Calculated properties

According to r2SCAN+D3(BJ), silicon(IV) bromide (SiBr4) in I-42m (at 4 GPa) has a V/N of 26.5 Å^3/atom. As measured, SiBr4 (P21/c) at ambient pressure has a volume of 33.91 Å³/atom (147 K, diffraction).
At the DFT (r2SCAN) level, PbSnSSe in P2/m (-1.5% uniaxial strain along [100], other dimensions held) shows an average nearest-neighbor distance ⟨dNN⟩ of 2.953 angstrom, a shortest bond length from Sn to its first coordination sphere of 2.934 angstrom and a maximum first-shell bond length around tin of 2.960 angstrom.
At the r2SCAN+rVV10 level, Fe7Ga in I4/mmm shows a magnetization M of 2.22 Bohr magnetons per atom.
At the MACE-MPA-0 (machine-learned potential) level, Y4AgCd in P4/mmm shows a lowest optical phonon frequency at Γ (imaginary shown as negative) of 54.74 cm^-1.